First-principles data

Q: What does PBEsol give for Ba2BiTaO6 (R-3) (+1% biaxial strain in the (10-10) plane) (remark: doubtful: the cells may differ in a second way, such as a distortion that only some of them made, so their differences needn't come from the stated change)?
A: The computed minimum direct band gap is 2.394 eV.
Experimentally, Ba2BiTaO6 (R-3) has a band gap of 3.2 eV (film, 40 nm, optical absorption).

Q: What does WC give for HgZn5S3Se3 (P3m1)?
A: The computed minimum direct band gap is 0.880 eV.

Task: estimate the LDA result for GaAlN2 (R-3m) (external pressure of 12 GPa).
Answer: computed minimum direct band gap 3.076 eV

Task: estimate the PBEsol result for RbLaIn2Cl6 (R3) (+0.8% (10-10) biaxial strain).
Answer: computed minimum direct band gap 3.105 eV

Q: What does AM05 give for LaSeCl (F-43m)?
A: The computed minimum direct band gap is 3.076 eV.

Task: estimate the HSE06 result for half-Heusler ZrRuTe.
Answer: computed minimum direct band gap 1.739 eV

Q: What does HSE06 give for zircon-type LuPO4 (I41/amd)?
A: The computed minimum direct band gap is 8.028 eV.
Measurements on LuPO4 (I41/amd) find a band gap of 8.27 eV (approximate value).

Task: estimate the evGW@r2SCAN result for ZnCd4SSe4 (Imm2).
Answer: computed minimum direct band gap 1.727 eV

Task: estimate the evGW0@r2SCAN result for KAu2PSe4 (I222) (external pressure of 3 GPa).
Answer: computed minimum direct band gap 1.487 eV

Task: estimate the GW (G0W0@HSE06) result for Li2CaSi (F-43m).
Answer: computed minimum direct band gap 1.665 eV

Q: What does SCAN+rVV10 give for gallium(III) sulfide (Imm2) (+1% (001) biaxial strain)?
A: The computed minimum direct band gap is 2.022 eV.
When unstrained Ga2S3 (Cc) is measured, the band gap is 3.2 eV.

Q: What does LDA give for KAg2YCl6 (R-3)?
A: The computed minimum direct band gap is 2.872 eV.

Q: What does r²SCAN give for KF2 (R-3m)?
A: The computed minimum direct band gap is 1.878 eV.

Task: estimate the HSE06 result for CdGaAlSSe3 (P1) (-2% (001) biaxial strain).
Answer: computed minimum direct band gap 3.014 eV, ΔE vs. the undeformed cell 2.973 meV atom⁻¹ and mean in-plane stress σ∥ (positive = tensile) -0.958 GPa

Q: What does LDA give for GaAl2N3 (I4/mmm) (-2.4% biaxial strain parallel to (001), zero out-of-plane strain)?
A: The computed minimum direct band gap is 3.953 eV.
In experiments on GaAl2N3 (alloy, P63mc), the band gap is 4.87 eV (film, optical transmittance and reflectance).

Q: What does HSE06+D3 give for HfSnS4 (P3m1) (+1.5% [1-100] uniaxial strain)?
A: The computed minimum direct band gap is 2.677 eV, the ΔE vs. the undeformed cell is 2.006 meV atom⁻¹ and the uniaxial stress (+ tensile, − compressive) is 1.906 GPa.

Task: estimate the GW (G0W0@r2SCAN) result for yttrium oxybromide (P4/nmm) (at the lattice parameters of LaOBr).
Answer: computed minimum direct band gap 5.838 eV

Q: What does vdW-DF2 give for kesterite Ag2ZnGeS4 (I-4)?
A: The computed minimum direct band gap is 0.458 eV.
As measured, Ag2ZnGeS4 (tetragonal, I-42m) has a band gap of 2.5 eV.

Q: What does HSE06 give for PbHg2ZnS4 (R3m)?
A: The computed minimum direct band gap is 1.339 eV.

Q: What does r²SCAN give for Ga5AlP4Sb2 (Pmm2) (+0.75% biaxial strain in the (001) plane)?
A: The computed minimum direct band gap is 0.733 eV.

Q: What does evGW0@r2SCAN give for Be2Zn3S4Se (I-4m2)?
A: The computed minimum direct band gap is 4.334 eV.

Task: estimate the HSE06 result for PbSnSSe (R3m).
Answer: computed minimum direct band gap 0.413 eV

Task: estimate the HSE06 result for In5Al2As5P2 (R3m).
Answer: computed minimum direct band gap 1.054 eV

Q: What does HSE06 give for AgBiOTe (P4/nmm) (+2.25% shear strain between [001] and [110])?
A: The computed minimum direct band gap is 0.997 eV, the ΔE vs. the undeformed cell is 0.662 meV atom⁻¹ and the shear stress σs is 0.509 GPa.